DFT (PBEsol) run on murashkoite (FeP), (001) plane strained biaxially by -2% (remark: not the ground state) finished: calculated E_gap = 0.00 eV
rigid-ion Morse (force field) run on O6Sc2SrTi (R32) (remark: without LO-TO splitting) finished: maximum zone-center phonon frequency (no LO-TO splitting) = 839 cm-1
HSE03 run on Sb2O3 (Fdd2), on the lattice of Au2O3 finished: calculated direct gap E_g,dir = 1.485 eV; vs experimental value: unstrained Sb2O3 (Pccn): band gap 3.32 eV (powder, UV-Vis diffuse reflectance)
SevenNet-0 (machine-learned potential) run on MnN (Fm-3m) (remark: not the ground state) finished: volume = 8.8 Å³ per atom
DFT-LDA run on ordered Sc0.5In0.5N (P-3m1), ε_[0001] = +1.2%, uniaxial finished: calculated E_gap = 0.54 eV
r2SCAN meta-GGA run on F6K2PbSn (P4/mmm) finished: volume = 21.1 Å³ per atom
PBE+rVV10L run on N3TiZr2 (P-3m1) finished: N(E) within ~0.2 eV of E_F = 0.354 states/eV per atom
DFT (PBEsol) run on AlGa2N3 (P3m1), P3m1 ordered phase, 33% dissimilar pairs finished: volume = 11.1 Å³ per atom
PBE+D3(BJ) run on AlGaIn2Sb4 (P-4m2), ε_[001] = +3%, uniaxial finished: calculated E_gap = 0.00 eV
DFT (PBEsol) run on L11 CoPt (R-3m) finished: ρ = 16.16 g cm⁻³, mean nearest-neighbour distance = 2.621 Å, a-axis length = 2.665 Å, c-axis lattice parameter = 12.73 Å, average nearest-neighbor distance at the 12-coordinate Co site = 2.643 Å; vs experimental value: CoPt (P4/mmm): density 15.5 g/cm³ (permanent magnet grade)
DFT (PBE) run on As2O7W (P2_1/c), (010) plane strained biaxially by +2.4% finished: effective mass of electrons = 1.02 m0
DFT (PBE) run on cubic O2Zr finished: a-axis length = 5.122 Å, ρ = 6.092 g cm⁻³, mean nearest-neighbour distance = 2.218 Å; vs experimental value: a = 5.08 Å (fluorite), density 5.89 g/cm³ (cubic, single crystal)
DFT (PBEsol) run on AlInN4Sc2 (R-3m), +2.4% equibiaxial strain in (0001), other strain components zero finished: effective mass of electrons = 0.54 m0
r2SCAN meta-GGA run on ordered Si2.5Ge0.5C2 (Imm2), ε_[010] = -3%, uniaxial finished: volume = 11.7 Å³ per atom
LDA (VWN) run on ordered Hf0.8Zr0.2C (I4/mmm) finished: N(E) within ~0.2 eV of E_F = 0.140 states/eV per atom
HSE03 run on BaO6PbSrZr (Pmmm) finished: calculated E_gap = 2.88 eV